First-principles data

L12 AuCu3, at 8 GPa by EAM (force field) => volume 12.6 Å^3/atom [measured: AuCu3 (Pm-3m) at ambient pressure: volume = 13.08 Å³/atom (diffraction)]